DFT results

Compound	Symmetry	System	observed	Functional	Calculated min. direct gap [eV]
GeSi3	P3m1	+2.4% isotropic strain within the (0001) plane	-	AM05	0.285
wurtzite AlN	-	-	band gap 6.2 eV (wurtzite, 300 K, direct)	HSE06	5.353
SnGe2SeTe2	P3m1	+3.6% shear, axes [0001] and [1-100]	-	HSE06@PBE	0.398
Ga3AlN4	C2/m	-	Ga3AlN4 (alloy, P63mc): band gap 3.95 eV (film, 106 nm, 300 K, spectroscopic ellipsometry)	HSE06	3.003